Simulation summary

Task: estimate the revPBE result for AuBiSSe (#160) (at 3 gigapascals).
Answer: volume 30.0 Å³ per atom

Task: estimate the DFT-LDA result for cubic perovskite CsCdBr3 (#221).
Answer: volume 32.0 Å³ per atom
Experimentally, it has a volume of 30.28 Å³/atom (diffraction).

Q: What does PET-MAD-S 1.6 (machine-learned potential) give for Mg3S2Se (#187)?
A: The volume is 18.9 Å³ per atom.

Q: What does GFN1-xTB (tight binding) give for TiO2 (#137) (at 8 gigapascals) (remark: doubtful: it relaxed to a cell whose proportions differ from the given one's by over 8%)?
A: The volume is 8.9 Å³ per atom.
In the lab, TiO2 (P42/mnm) at ambient pressure shows a volume of 10.40 Å³/atom (diffraction).